Calculated properties

With r2SCAN meta-GGA, we obtain for Mn<sub>3</sub>NbB<sub>4</sub> (Pm) a cell volume per atom of 9.4 Å³/atom. With r2SCAN meta-GGA, we obtain for ZrAc<sub>2</sub>MgO<sub>6</sub> (C2/m) a cell volume per atom of 13.8 Å³/atom. Calculations on V<sub>2</sub>Tl<sub>3</sub>NaO<sub>6</sub>F<sub>2</sub> (P-3m1) with r²SCAN+rVV10 yield a cell volume per atom of 16.5 Å³/atom. Calculations on BeGeF<sub>4</sub> (R3) with HSE06+D3 yield a cell volume per atom of 14.4 Å³/atom. Calculations on CrKF<sub>6</sub> (R-3) with r²SCAN+U yield a cell volume per atom of 13.8 Å³/atom. With r2SCAN meta-GGA, we obtain for AuLu<sub>3</sub>O (Pm-3m) a cell volume per atom of 19.0 Å³/atom. Calculations on Zn<sub>2</sub>TlLiO<sub>4</sub> (I-42m) with r2SCAN meta-GGA yield a cell volume per atom of 12.7 Å³/atom. Calculations on Ru<sub>2</sub>Eu (Fd-3m) with r2SCAN meta-GGA yield a cell volume per atom of 18.4 Å³/atom. With r2SCAN meta-GGA, we obtain for Ru<sub>2</sub>CeB<sub>2</sub>C (I4/mmm) a cell volume per atom of 12.6 Å³/atom. With r2SCAN meta-GGA, we obtain for ScRuPtAl (F-43m) a cell volume per atom of 15.1 Å³/atom. Calculations on ErPtSi (P-62m) with DFT (PBE) yield a cell volume per atom of 18.0 Å³/atom. With r2SCAN meta-GGA, we obtain for WCrB2 (Amm2) a cell volume per atom of 9.5 Å³/atom. Calculations on Zn<sub>3</sub>Co<sub>12</sub>Fe<sub>2</sub>La<sub>2</sub> (Cm) with r2SCAN meta-GGA yield a cell volume per atom of 13.8 Å³/atom. Calculations on Tl<sub>3</sub>Cs<sub>2</sub>I<sub>7</sub> (P4/mmm) with r²SCAN+rVV10 yield a cell volume per atom of 46.9 Å³/atom. Calculations on chalcopyrite AGSe with r²SCAN+rVV10 yield a cell volume per atom of 24.5 Å³/atom. In experiments on it, the volume is 24.26 Å³/atom (diffraction). With r²SCAN+rVV10, we obtain for 1T-SnSe2 (P-3m1) a cell volume per atom of 26.3 Å³/atom. Experimentally, it has a volume of 25.73 Å³/atom (diffraction).